LiMn(SO4)F in P-1 by r2SCAN+U → cell volume per atom 11.9 A^3/atom
tetragonal K3BeF5 in I4/mcm, #140 by DFT (r2SCAN) → cell volume per atom 14.9 A^3/atom; vs expt.: K3BeF5 (P4/ncc): volume = 15.38 Å³/atom (diffraction)
monoclinic TiW3P4 in Pm, #6 by DFT (r2SCAN) → cell volume per atom 14.8 A^3/atom
tetragonal SrNiAlSi2 in I-4m2, #119 by DFT (r2SCAN) → cell volume per atom 17.6 A^3/atom
hexagonal Yb2Ni12As7 in P-6, #174 by DFT (r2SCAN) → cell volume per atom 13.5 A^3/atom
orthorhombic SrLaIn2 in Pmmm, #47 by DFT (r2SCAN) → cell volume per atom 32.0 A^3/atom
tetragonal Ta6ReTc in I4/mmm, #139 by DFT (r2SCAN) → cell volume per atom 17.0 A^3/atom
CeYH2I4 in P-6m2 by r2SCAN+rVV10 → cell volume per atom 27.8 A^3/atom
Rb3PbCu2F9 in P-3m1 by DFT (r2SCAN) → cell volume per atom 15.8 A^3/atom
CsAu(NH3) in C2/c by DFT (r2SCAN) → cell volume per atom 18.0 A^3/atom
monoclinic Hf6GeAs3P2 in C2/m, #12 by DFT (r2SCAN) → cell volume per atom 19.1 A^3/atom
monoclinic C3H6N8O3 in P21/c, #14 by r2SCAN+rVV10 → cell volume per atom 8.8 A^3/atom; vs expt.: volume = 9.21 Å³/atom (150 K, diffraction)
monoclinic NaCuMnCl5 in C2/c, #15 by r2SCAN+U+rVV10 → cell volume per atom 24.9 A^3/atom
monoclinic Li2Cu2ThSe4 in C2/m, #12 by DFT (r2SCAN) → cell volume per atom 21.9 A^3/atom
hexagonal Ti5Sb3 in P63/mcm, #193 by DFT (r2SCAN) → cell volume per atom 19.0 A^3/atom; vs expt.: Ti5Sb3 (Pnma): volume = 19.00 Å³/atom (diffraction)
orthorhombic LaCoGa4 in Cmcm, #63 by DFT (r2SCAN) → cell volume per atom 18.1 A^3/atom